1. Ag3AsS4 (space group No. 31): r2SCANh cell volume per atom 22.6 Å³ per atom; vs experiment: volume 22.33 Å³/atom (diffraction)
2. GaRhO3 (space group C2/m): HSE06 cell volume per atom 10.9 Å³ per atom
3. BaCaAl4Si4O16 (space group No. 2): r²SCAN cell volume per atom 13.7 Å³ per atom
4. Zn15PdTe15 (zinc palladium telluride) (space group No. 31): r²SCAN cell volume per atom 28.0 Å³ per atom
5. VS (vanadium sulfide) (space group No. 63): r²SCAN cell volume per atom 15.9 Å³ per atom; vs experiment: VS (P63/mmc): volume 14.21 Å³/atom (diffraction)
6. Ba32Y15AgO48F16 (space group No. 8): r²SCAN cell volume per atom 18.5 Å³ per atom
7. LiPt8Cu15 (space group Fmmm): r²SCAN cell volume per atom 12.8 Å³ per atom
8. Ag2As2O7 (space group No. 227): r²SCAN cell volume per atom 10.4 Å³ per atom